First-principles data

Calculations on RuNiY2 (#225) with r²SCAN yield a mean combined spin moment of each Ni atom and the polarization it induces of 0.33 μB and a mean combined spin moment of each Ru atom and the polarization it induces of 0.18 μB.
With r²SCAN, we obtain for Rb2MoO6Se (#62) (for T = 300 K) a cutoff frequency for 50% of the phonon heat transport of 60 cm⁻¹.
Calculations on holes in NaC3H2O3N3·H2O (P-1) with HSE06 + spin-orbit coupling (remark: The holes are so heavy that they may hop rather than move in bands, which the calculation assumes) yield a thermoelectric power (TEP) at room temperature with doping of 1e+18 per cubic centimetre of 757 μV K⁻¹, a thermoelectric power (TEP) at room temperature with doping of 1e+19 per cubic centimetre of 559 μV K⁻¹, a thermoelectric power (TEP) at room temperature with doping of 1e+20 per cubic centimetre of 360 μV K⁻¹ and a thermoelectric power (TEP) at room temperature with doping of 1e+21 per cubic centimetre of 164 μV K⁻¹.
With r²SCAN with HSE06 band edges, we obtain for the Cl_O defect in Hf3O3N2 (#63) (Wyckoff position 8f (0, 0.04, 0.12)) a (0/1-) acceptor level below the conduction band of 0.87 eV.
With r²SCAN+rVV10 with HSE06 band edges, we obtain for a Bi2O2Se (103)/ThO2 (110) junction a conduction band discontinuity ΔEc (positive if higher in Bi2O2Se) of -3.60 eV.
With r²SCAN, we obtain for HgNa5S3 (#15) an EFG Vzz (Hg) of -10.5 ×10²¹ V/m², a quadrupole asymmetry parameter for mercury of 0.71, a Hg NQCC (absolute value) of 98.1 MHz and a highest-frequency Hg NQR line of 53.0 MHz.
Calculations on cubic GeV4S8 with r²SCAN yield a Weiss constant θ of 317 K. Experiment gives it a Curie-Weiss temperature of -73 K (fitted from 250 to 400 K, from the magnetic susceptibility, on a single crystal).
Calculations on the Si_O defect in a-O-Si-N (36.4 at.% Si and 18.2 at.% N, balance O) (average over sites) with HSE06 (remark: this method missed its lab check in oxides; a learned potential made the glass; HSE06 spreads holes too much in silica) yield a vertical charge transition level above the VBM, charge -1 to 0 of 2.17 eV, an energy separation from the vertical -1 → 0 level up to the conduction band edge of 3.29 eV, a vertical charge transition level above the VBM, charge -2 to -1 of 3.54 eV and an energy separation from the vertical -2 → -1 level up to the conduction band edge of 1.87 eV.
With r²SCAN + spin-orbit coupling, we obtain for MnFe2NiN (P4/mmm) a mL(Mn) with spins along the c direction of 0.022 μB, a mL(Fe) with spins along the c direction of 0.060 μB, a mL(Mn) with spins along the a direction of 0.014 μB and a mL(Fe) with spins along the a direction of 0.065 μB.
With r²SCAN, we obtain for AlNi2Y5 (#140) a number of electrons outside the atoms per formula unit of 0.08.
With r²SCAN+rVV10, we obtain for NpSc3Tl4Se8 (#166) a mean Tl Bader volume of 29.6 Å³, a mean Sc Bader volume of 11.1 Å³, a mean Np Bader volume of 21.2 Å³ and a mean Se Bader volume of 31.9 Å³.
With r²SCAN, we obtain for TiAuS2 (#194) an EFG Vzz (Au) of -43.1 ×10²¹ V/m², a quadrupole asymmetry parameter for gold of 0.00, an Au NQCC (absolute value) of 571 MHz and a highest-frequency Au NQR line of 285 MHz.
Calculations on Bi4PtIr (#10) with r²SCAN+rVV10 yield an EFG Vzz (Ir) of -10.8 ×10²¹ V/m², a quadrupole asymmetry parameter for iridium of 0.31, an Ir NQCC (absolute value) of 213 MHz, a highest-frequency Ir NQR line of 108 MHz, an EFG Vzz (Pt) of -10.5 ×10²¹ V/m² and a quadrupole asymmetry parameter for platinum of 0.43.
With r²SCAN+rVV10, we obtain for Zn2CdTe3 (#9) a 1D u_rms(Cd) at 298 K of 0.139 Å, a 1D u_rms(Zn) at 298 K of 0.129 Å and a 1D u_rms(Te) at 298 K of 0.113 Å.
With r²SCAN with HSE06 band edges, we obtain for the Rb_i defect in TmRbO2 (#166) (at the chemical potential limit most favorable to the defect) an E_form at the VBM (q = +1) of 1.56 eV and an E_form at the VBM (q = 0) of 6.68 eV.
Calculations on Ir2VTi3 (#164) with r²SCAN + spin-orbit coupling yield a magnetocrystalline anisotropy constant of 0.48 MJ/m³ and a magnetocrystalline energy of 0.26 meV per magnetic atom.
With r²SCAN, we obtain for Sr3Mn2O6 (I4/mmm) an AFM ordering temperature (TN) of 122 K, a maximum spin wave speed c_max of 12 km s⁻¹ and a slowest magnon speed of 0.57 km s⁻¹.
With r²SCAN+rVV10, we obtain for UAuCsTe3 (#63) an Au NQCC (absolute value) of 66.1 MHz and a highest-frequency Au NQR line of 33.2 MHz.
With r²SCAN with HSE06 band edges, we obtain for the La_Ba defect in BiBaSbO6 (#163) (Δμ from equilibrium with the host's decomposition products) (remark: further charges may be stable) an E_form at the VBM (q = +1) of -1.44 eV.
Calculations on a PdTe/InGaAs2 (001) Schottky contact with r²SCAN yield an interfacial energy per unit area (γ_int) of 0.54 J/m^2.
Calculations on a PdSn4/Si (001) Schottky contact with r²SCAN yield an interfacial energy per unit area (γ_int) of 0.49 J/m^2.
Calculations on Zr6ON2 (#58) with r²SCAN yield an energy of the lowest plasmon mode of 15.27 eV and a spectral extent of optical hyperbolicity of 0.00 eV.
Calculations on BiSr5As2 (#140) with r²SCAN+rVV10 yield a number of electrons in occupied 6s states per Bi atom of 1.8, a centroid of the occupied Bi 6s PDOS (E_VBM = 0) of -10.32 eV, a number of electrons in occupied 6p states per Bi atom of 4.9, a centroid of the occupied Bi 6p PDOS (E_VBM = 0) of -1.76 eV, a number of electrons in occupied 4s states per As atom of 1.8 and a centroid of the occupied As 4s PDOS (E_VBM = 0) of -9.92 eV.
Calculations on CuAg3Cl8 (#12) with r²SCAN+U+rVV10 yield a distance to the convex hull of 3 meV/atom.
Calculations on the H_i defect in ZrGeTe4 (#36) with DD-RSH-CAM yield a (1+/1-) transition level above the valence band of 0.18 eV and a (1+/1-) transition level below the conduction band of 0.50 eV.
With r²SCAN with HSE06 band edges, we obtain for the W_Y defect in WY2O6 (#19) (Wyck. 4a, frac. coords. 0.02 0.1 0.47, most defect-favoring growth limit) an E_form at the VBM (q = -3) of 15.43 eV.
With r²SCAN + spin-orbit coupling, we obtain for MnYSi (#62) a magnetocrystalline anisotropy constant of 0.070 MJ/m³ and a magnetocrystalline energy of 0.025 meV per magnetic atom.
Calculations on AlGaHgSe2S2 (#5) with r²SCAN+rVV10 yield an EFG Vzz (Hg) of -6.97 ×10²¹ V/m², a quadrupole asymmetry parameter for mercury of 0.77, a Hg NQCC (absolute value) of 65.2 MHz and a highest-frequency Hg NQR line of 35.7 MHz.
With HSE06, we obtain for Ba3YFe2O8 (P-3m1) a calculated band gap Eg of 0.18 eV.
With r²SCAN+rVV10 with HSE06 band edges, we obtain for an AlInP2 (112) [zincblende (110)]/PbBr2 (100) junction (remark: this method missed its lab check) a conduction band discontinuity ΔEc (positive if higher in AlInP2) of 0.27 eV.
With r²SCAN, we obtain for the 197Au Mössbauer resonance in AuV2Ti (#131) a quadrupole splitting ΔEQ of Au of -0.31 mm/s, an EFG Vzz (Au) of -2.72 ×10²¹ V/m² and a quadrupole asymmetry parameter for gold of 0.71.
With r²SCAN+rVV10 with HSE06 band edges, we obtain for a cubic SrZrO3 (100)/As2O5 (100) junction a valence band discontinuity ΔEv (positive if higher in SrZrO3) of 0.62 eV and a conduction band discontinuity ΔEc (positive if higher in SrZrO3) of 1.68 eV.